Calculated properties

We ran r²SCAN on BaZr(BO3)2 (R-3c) and found that its cell volume per atom is 13.2 Å³ per atom. Measurements on BaZr(BO3)2 (R3c) find a volume of 13.07 Å³/atom (diffraction).

We ran r²SCAN+rVV10 on K7 P3 (P6₃/mmc, no. 194) and found that its cell volume per atom is 31.8 Å³ per atom.